Calculated properties

- AlLiRb<sub>2</sub>H<sub>6</sub> (Fm-3m, cubic): LDA computed minimum vertical band gap 2.596 eV
- AlGa<sub>4</sub>BP<sub>4</sub>Sb<sub>2</sub> (Cm, monoclinic): HSE06 computed minimum vertical band gap 1.651 eV, orientationally averaged effective hole mass (harmonic average) 0.212 m0
- AuCuBa<sub>4</sub>As<sub>2</sub> (P4/mmm, tetragonal): LDA computed minimum vertical band gap 0.610 eV
- C<sub>4</sub>H<sub>21</sub>NO<sub>6</sub> (P2<sub>1</sub>/m, monoclinic), P = 2 GPa: DD-r2SCANH computed minimum vertical band gap 9.011 eV
- P<sub>2</sub>S<sub>7</sub> (P-1, triclinic): r2SCAN+rVV10 computed minimum vertical band gap 2.148 eV
- Fr2TiH6 (P-3m1), on the lattice of Fr2HfH6: HSE06 computed minimum vertical band gap 3.022 eV, isotropic shear modulus μ (Hill approximation) 4.84 GPa, VRH-averaged elastic modulus E 12.09 GPa, elastic constant C<sub>11</sub> 22.84 GPa, elastic constant C<sub>12</sub> 7.51 GPa, elastic constant C<sub>13</sub> 2.38 GPa
- Ge<sub>3</sub>SeTe<sub>2</sub> (P3m1, trigonal): HSE06 computed minimum vertical band gap 0.936 eV
- Pb<sub>7</sub>STe<sub>6</sub> (C2/m, monoclinic): HSE06 computed minimum vertical band gap 1.064 eV
- UNa<sub>4</sub>O<sub>5</sub> (I4/m, tetragonal): MGGAC computed minimum vertical band gap 2.278 eV
- SnLi<sub>2</sub>P<sub>2</sub> (P-3m1, trigonal): HSE06 computed minimum vertical band gap 1.238 eV
- Na3TaF8 (C2/c), +2% biaxial strain in the (100) plane, other dimensions held: evGW0@r2SCAN computed minimum vertical band gap 10.06 eV
- InGaS3 (Cmc21), +1.2% biaxial strain in the (010) plane: mTASK computed minimum vertical band gap 3.138 eV [experiment: unstrained InGaS3 (P61): band gap = 2.73 eV (imaging spectroscopic ellipsometry)]